* W2SSe3, ultrathin sheet, uniaxial ΔL/L0 = +1.6% along the in-plane direction orthogonal to a shortest lattice vector: GLLB-SC calculated minimum direct band gap 2.022 eV
* SrCu2O2 [I4_1/amd], +2% biaxial strain in (110), no Poisson relaxation: DFT-r2SCAN calculated minimum direct band gap 2.027 eV; vs experimental value: unstrained SrCu2O2 (I41/amd): band gap = 3.3 eV
* cubic perovskite YAlO3 [Pm-3m], at p = 7.5 GPa: DFT-r2SCAN calculated minimum direct band gap 4.073 eV
* TiSiC2 [P3m1], on the lattice of ZrSiC2: DFT-PBE calculated minimum direct band gap 1.044 eV
* AgInClBr [Amm2], -0.5% strain applied along the [100] axis: LDA (VWN) calculated minimum direct band gap 1.664 eV
* Ag2AlGaS4 [I-4]: HSE06@PBE calculated minimum direct band gap 2.691 eV
* cubic SrTiO3, +0.75% strain applied along the [111] axis: DFT-r2SCAN calculated minimum direct band gap 2.536 eV; vs experimental value: unstrained SrTiO3 (cubic perovskite, Pm-3m): smallest direct gap = 3.75 eV
* anatase HfO2 [I4_1/amd], (001) biaxial strain, ε = -3%: DFT-r2SCAN calculated minimum direct band gap 5.595 eV; vs experimental value: unstrained HfO2 (monoclinic, P21/c): smallest direct gap = 5.61 eV (powder, 300 K, diffuse reflectance)
* MgZnSe2 [R3m], +0.5% uniaxial strain along [11-20]: HSE06@PBE calculated minimum direct band gap 2.616 eV
* Mo4S3Se5 [Pm], +0.5% uniaxial strain along [100]: HSE06@PBE calculated minimum direct band gap 1.617 eV
* LaLuAl2O6 [P-3m1], (11-20) biaxial strain, ε = +1.5%: PBE+D3(BJ) calculated minimum direct band gap 3.687 eV
* ferroelectric NaNO2, +2% strain applied along the [010] axis: GW (G₀W₀@PBE) calculated minimum direct band gap 6.798 eV; vs experimental value: unstrained NaNO2 (Imm2): optical gap = 3.14 eV (293.15 K, optical absorption edge)
* InGaAl2N4 [P3m1], +1% strain applied along the [0001] axis: DFT (LDA) calculated minimum direct band gap 1.094 eV
* GeSi2N4 [P21/m], +1% biaxial strain in the (001) plane: vdW-DF calculated minimum direct band gap 4.111 eV
* GaAlPSb [R3m], (10-10) biaxial strain, ε = +1.5%: GW (G₀W₀@PBE) calculated minimum direct band gap 0.941 eV
* HfTiSi2O8 [I-4m2]: HSEsol calculated minimum direct band gap 4.186 eV
* Sc2InGaO6 [P-3m1], (0001) biaxial strain, ε = -1%: DFT (LDA) calculated minimum direct band gap 2.488 eV
* rock-salt ScN: DFT-HSE06 (remark: doubtful: the step to a band edge, which was taken from another method's bands, may not hold here) calculated minimum direct band gap 2.030 eV; vs experimental value: smallest direct gap = 2.1 eV (rock-salt)
* GeSb2Se4 [R3m]: DFT (LDA) calculated minimum direct band gap 0.326 eV
* Pb2HfTiO6 [P4/mmm]: PBE0 calculated minimum direct band gap 3.559 eV
* Ge5SiN8 [R-3m], +2% biaxial strain in (10-10), no Poisson relaxation: HSE06@PBE calculated minimum direct band gap 3.037 eV
* La2ScAlO6 [P4/mmm]: DFT-PBE calculated minimum direct band gap 2.950 eV
* 3R-WS2, (10-10) biaxial strain, ε = +2%: GFN1-xTB (tight binding) calculated minimum direct band gap 2.067 eV; vs experimental value: unstrained WS2 (3R, R3m): smallest direct gap = 2.06 eV (77 K, A exciton transition energy, exciton binding not added)
* cubic Li3Sb, (111) biaxial strain, ε = +2.4%: B3LYP calculated minimum direct band gap 3.052 eV; vs experimental value: Li3Sb (Fm-3m): smallest direct gap = 3.1 eV (film, optical)
* GaGe2SbS5 [P3m1]: DFT-PBEsol calculated minimum direct band gap 0.496 eV
* In3AlP3Sb [Pmm2]: DFT-PBEsol calculated minimum direct band gap 0.444 eV
* Ga5AlP6 [Cm], +2% biaxial strain in the (001) plane: DFT-PBE calculated minimum direct band gap 1.348 eV
* wurtzite CdS [P6_3mc]: PBE+D3(BJ) calculated minimum direct band gap 1.155 eV; vs experimental value: band gap = 2.5 eV (wurtzite, bulk)
* ZrSSe [P3m1], -1.2% strain applied along the [11-20] axis: DFT-HSE06 calculated minimum direct band gap 1.881 eV
* BaTiO3 [Amm2]: WC calculated minimum direct band gap 2.489 eV; vs experimental value: BaTiO3 (tetragonal, P4mm): smallest direct gap = 3.13 eV (single crystal, 298 K, from k^2 extrapolation, optical absorption edge)
* ScH2F [P4/mmm]: HSE03 calculated minimum direct band gap 3.430 eV
* Al6P5As [P3m1]: DFT-PBEsol calculated minimum direct band gap 2.117 eV